Simulation summary

BiSbSTe2 (R3m), -2% biaxial strain in the (0001) plane by PBE+D3(BJ) (remark: without LO-TO splitting) -> top zone-centre optical mode 214 cm^-1
Ir₃Ta (Pm-3m), lattice parameters set to HfIr₃ values by PBEsol (remark: without LO-TO splitting) -> top zone-centre optical mode 166 cm^-1
Au2In3 (C2/m) by PBEsol (remark: without LO-TO splitting) -> top zone-centre optical mode 142 cm^-1
Cu₃Co (Cmmm) by EAM (force field) (remark: without LO-TO splitting) -> top zone-centre optical mode 267 cm^-1
In₃PAs₂ (P3m1) by LDA (remark: without LO-TO splitting) -> top zone-centre optical mode 317 cm^-1
YRbCs₂F₆ (Fm-3m) by PBE (remark: without LO-TO splitting) -> top zone-centre optical mode 465 cm^-1
ferroelectric sodium nitrite by BLYP+D3(BJ) (remark: without LO-TO splitting) -> top zone-centre optical mode 1264 cm^-1; vs measured: highest zone-centre phonon 1320 cm⁻¹ (ferroelectric, 298 K, A1 internal mode nu1, only TO modes listed)
In4P2AsSb (R3m) by MACE-MPA-0 (machine-learned potential) (remark: without LO-TO splitting) -> top zone-centre optical mode 304 cm^-1
Pb₂SbVO₆ (Pmm2) by MACE-MPA-0 (machine-learned potential) (remark: without LO-TO splitting) -> top zone-centre optical mode 819 cm^-1
CdSCl (P2₁/m) by PET-OMat-S+D3(BJ) (machine-learned potential) (remark: without LO-TO splitting) -> top zone-centre optical mode 334 cm^-1
InScN₂ (R-3m), (0001) plane strained biaxially by +1% by MACE-MPA-0 (machine-learned potential) (remark: without LO-TO splitting) -> top zone-centre optical mode 482 cm^-1
AlFe₃O₆ (R3) by SevenNet-l3i5 (machine-learned potential) (remark: without LO-TO splitting) -> top zone-centre optical mode 638 cm^-1
NaAg2 (Fd-3m) by r2SCAN (remark: without LO-TO splitting) -> top zone-centre optical mode 214 cm^-1
Ga₅P₂As₂Sb (I-4m2) by LDA (remark: without LO-TO splitting) -> top zone-centre optical mode 357 cm^-1
NaSb₂NbO₆ (P4mm) by SevenNet-l3i5 (machine-learned potential) (remark: without LO-TO splitting) -> top zone-centre optical mode 848 cm^-1
NbTaN₂ (Imm2) by PBEsol (remark: without LO-TO splitting) -> top zone-centre optical mode 595 cm^-1
RbGeBrI₂ (Cm) by PET-OMat-S (machine-learned potential) (remark: without LO-TO splitting) -> top zone-centre optical mode 181 cm^-1
NiPtCoMn (Pmmm) by PET-OMat-S (machine-learned potential) (remark: without LO-TO splitting) -> top zone-centre optical mode 243 cm^-1
Al2NP (R3m), +1% uniaxial strain along [1-100], other dimensions held by PBEsol (remark: without LO-TO splitting) -> top zone-centre optical mode 636 cm^-1
AlGaPSb (Pmm2) by PET-OMAD-S (machine-learned potential) (remark: without LO-TO splitting) -> top zone-centre optical mode 394 cm^-1
ZrSi₅C₆ (P3m1) by PET-OMAD-S (machine-learned potential) (remark: without LO-TO splitting) -> top zone-centre optical mode 885 cm^-1
NbTi₃N₄ (P4/mmm) by PBE (remark: without LO-TO splitting) -> top zone-centre optical mode 572 cm^-1
SnGe (Fmmm), +1.5% shear strain between [010] and [100] by PBE (remark: without LO-TO splitting) -> top zone-centre optical mode 192 cm^-1
Zn₃CdSO₃ (Pm), (001) plane strained biaxially by +1.5% by PBEsol (remark: without LO-TO splitting) -> top zone-centre optical mode 523 cm^-1
TiSi2 (Fm-3m) by PBEsol (remark: without LO-TO splitting) -> top zone-centre optical mode 310 cm^-1
NbTiPb₂Se₆ (P-3m1) by PET-OMAD-S (machine-learned potential) (remark: without LO-TO splitting) -> top zone-centre optical mode 290 cm^-1
Cd₂STe (P3m1), (0001) plane strained biaxially by +3% by r2SCAN (remark: without LO-TO splitting) -> top zone-centre optical mode 250 cm^-1
TaZrHfN₃ (P3m1) by SevenNet-0 (machine-learned potential) (remark: without LO-TO splitting) -> top zone-centre optical mode 510 cm^-1
AlAg3 (Pm-3m) by EAM (force field) (remark: without LO-TO splitting) -> top zone-centre optical mode 232 cm^-1
Sn2TeO5 (C2/c) by SevenNet-0 (machine-learned potential) (remark: without LO-TO splitting) -> top zone-centre optical mode 592 cm^-1
W₂ZrHfSi₂ (P-62m) by SevenNet-l3i5 (machine-learned potential) (remark: without LO-TO splitting) -> top zone-centre optical mode 554 cm^-1
InGaP2 (P3m1), +1.5% biaxial strain in the (0001) plane by GFN1-xTB (tight binding) (remark: without LO-TO splitting) -> top zone-centre optical mode 362 cm^-1; vs measured: unstrained InGaP2 (alloy, F-43m): highest zone-centre phonon 372 cm⁻¹ (infrared transmission)